Simulation summary

PtIrSi₂ (P2₁/m), (010) face, film 5.3 angstroms in thickness
functional: PBEsol
density of states N(E) averaged over approximately EF ± 0.2 eV: 0.431 states/eV per atom

ordered Al₀.₂₅In₀.₇₅P (P-43m), In_{P}⁰ defect, 32-atom host supercell
functional: PBE
remark: doubtful: the moment doesn't fit the electron count, so bands are partly filled on this k-mesh
theoretical largest spacing between adjacent energy levels near the Fermi level: 0.356 eV
theoretical HOMO-LUMO gap: 0.000 eV
experiment: Al0.25In0.75P (alloy, P63mc): band gap = 2.05 eV (nanostructure, 300 K, cathodoluminescence)

NiRu₃ (P-6m2), Ru_{Ni}⁰ defect, 36-atom supercell at +1% equibiaxial strain parallel to (0001), Ru-rich growth conditions
functional: PET-OMat-S (machine-learned potential)
formation enthalpy: 0.18 eV

zinc blende HfC, (110) face, film 14.1 angstroms in thickness
functional: PBEsol
electron affinity χ: 3.02 eV

Ge₅C₃ (P-43m)
functional: SCAN
formation energy from the elements: 0.62 eV/atom

ZrCaO₃ (I4/mcm)
functional: PBEsol
remark: doubtful
orientationally averaged effective hole mass (harmonic average): 0.818 m0

NbMnP₂ (P-3m1)
functional: PBE
unit-cell parameter a: 3.319 Å
lattice constant c: 6.063 Å
volumetric mass density: 6.022 g/cm³
average distance from each atom to its closest neighbor: 2.397 Å
separation of the closest pair of atoms: 2.347 Å

PtNi5 (Cmmm), (100) surface, 5.4 Å film
functional: SevenNet-l3i5 (machine-learned potential)
surface formation energy: 2.23 J/m2

1T-HfSe₂, nanosheet, layer count 4
functional: WC
electron affinity χ: 5.19 eV

PtNiSi2 (Pmn21)
functional: PBE
density of states N(E) averaged over approximately EF ± 0.2 eV: 0.271 states/eV per atom

ordered Mg₀.₅Zn₀.₅O (C2/m), (100) face, film 6.4 angstroms in thickness
functional: PBE
electron affinity χ: 3.12 eV

SnC (P3m1), B_{C} defect (site 1 of 3), 1/12 substitution
functional: PBE
density of states N(E) averaged over approximately EF ± 0.4 eV: 0.098 states/eV per atom

wurtzite BN, (10-10) face, film 4.4 angstroms in thickness
functional: non-SCC DFTB+LJ (tight binding)
theoretical band-gap energy: 3.80 eV
experiment: bulk BN (hexagonal, P63/mmc): band gap = 6.4 eV (approximate)

Mg5ZnCdSe7 (Imm2)
functional: r2SCAN
E_mix (ref. Mg₅Zn₂Se₇ and Mg₅Cd₂Se₇, both Immm): -0.246 meV per atom

TaSi₂, thin film exposing the (0001) face, ≈11-Å-thick layer
functional: r2SCAN+SOC
electron work function: 4.21 eV

Pd₂SrGe₂ (Fmmm)
functional: PET-MAD-S 1.6 (machine-learned potential)
atomic volume: 19.9 Å³/atom

Ga2PAs (R3m), neutral As interstitial, 32-atom cell
functional: WC
remark: doubtful
total spin magnetic moment of the cell: 0.000 μ_B
largest atomic spin magnetic moment: 0.000 μ_B

Ti₄PbP₆O₂₄ (R-3), V_{Ti}⁰ defect (site 2 of 2), 35-atom host supercell
functional: HSEsol
theoretical largest spacing between adjacent energy levels near the Fermi level: 2.481 eV
theoretical HOMO-LUMO gap: 0.000 eV
total spin magnetic moment of the cell: 4 μ_B
largest atomic spin magnetic moment: 0.628 μ_B

CsCl-type AgMg
functional: SevenNet-l3i5 (machine-learned potential)
Hill shear modulus: 13.23 GPa
Young's modulus E in the Hill approximation: 37.07 GPa
elastic stiffness c11: 69.67 GPa
elastic stiffness c12: 59.04 GPa
elastic stiffness c44: 23.94 GPa
experiment: C11 = 84 GPa (B2, single crystal, 298 K), C12 = 56 GPa (B2, single crystal, 298 K), C44 = 47.55 GPa (single crystal, 300 K, ultrasonic pulse-echo)

ZnBeO₂ (I-42d), (110) face, film 9.1 angstroms in thickness
functional: PBE
electron affinity χ: 3.64 eV

ilmenite SnCdO₃ (R-3), (11-20) face, film 5.5 angstroms in thickness
functional: r2SCAN
IP: 6.94 eV

1T-HfS₂ (P-3m1), nanosheet, layer count 3
functional: r2SCAN
theoretical band-gap energy: 1.43 eV
experiment: bulk HfS2 (P-3m1): band gap = 1.96 eV (indirect)

CoLaO₃ (R-3c)
functional: LDA
density of states N(E) averaged over approximately EF ± 0.4 eV: 0.647 states/eV per atom

NbScS₄ (P2/m)
functional: optB88-vdW
density of states N(E) averaged over approximately EF ± 0.2 eV: 0.136 states/eV per atom